DFT results

Within PBEsol+D3(BJ), ordered In$_{0.5}$Ga$_{0.5}$S$_{0.5}$Te$_{0.25}$Se$_{0.25}$ (No. 156) is found to have a calculated bandgap energy of 0.00 eV.
CsSnClIBr (No. 123) (uniaxial strain ε = +1.2% along [100]) was studied in PBE (remark: doubtful), where its elastic strain energy equals 0.649 meV/atom.
Within PBEsol, SrTiO$_3$ (No. 194) (+3.6% biaxial strain parallel to (0001), zero out-of-plane strain) is found to have an electron effective mass of 0.66 m0. Experiment gives SrTiO3 (Pm-3m) an electron mass of 1.5 mₑ (a cyclotron mass, at a low temperature, by quantum oscillations, on electron-doped single crystals).
TaRuRhCo (No. 47) (uniaxial strain ε = +3% along [010]) was studied in PBEsol, where its maximum first-shell bond length around tantalum equals 2.713 Å and its ⟨ε$_⊥$⟩ equals -0.977 %.
Within r2SCAN+D3(BJ)-ATM, Li2H6SeSO10 (P1) (+0.8% biaxial strain in the (010) plane) (remark: doubtful: this method may have relaxed the cell to another structure than the given one) is found to have a cell volume per atom of 9.5 Å³ per atom.
NbMo7N8 (P3m1) was studied in WC, where its DOS within ~0.4 eV of E$_F$ equals 0.442 states/eV per atom.
W$_3$GeSi$_5$ (No. 8) (+3% strain along the [010] axis, no transverse cell relaxation) was studied in PBEsol, where its elastic strain energy equals 16.94 meV/atom and its applied uniaxial stress (σ > 0 for tension) equals 12.81 GPa.
ordered Ge$_{0.4}$Si$_{0.6}$C (No. 156) ((0001) biaxial strain, ε = +3%) was studied in GW (G0W0 from PBE), where its calculated bandgap energy equals 2.63 eV.
Hg2SSe (P3m1) was studied in PBEsol+D3 (remark: doubtful), where its C$_{44}$ equals 8.55 GPa, its ν (Hill average) equals 0.436, its polycrystalline longitudinal sound velocity equals 3.001 km s⁻¹, its polycrystalline transverse sound velocity equals 1.010 km s⁻¹ and its θ$_D$^el equals 114.2 K.
fluorite PrO2 (Fm-3m) (at 12 GPa) was studied in PBEsol+U (remark: without LO-TO splitting), where its highest optical phonon frequency at Γ equals 668 1/cm.
Within PBE, ordered LiCoP$_{0.25}$As$_{0.75}$ (No. 38) is found to have a DOS within ~0.4 eV of E$_F$ of 0.605 states/eV per atom.
Within PBEsol+D3(BJ), InGa$_2$Bi$_3$ (No. 119) ((001) biaxial strain, ε = +3%) is found to have a DOS within ~0.2 eV of E$_F$ of 0.148 states/eV per atom.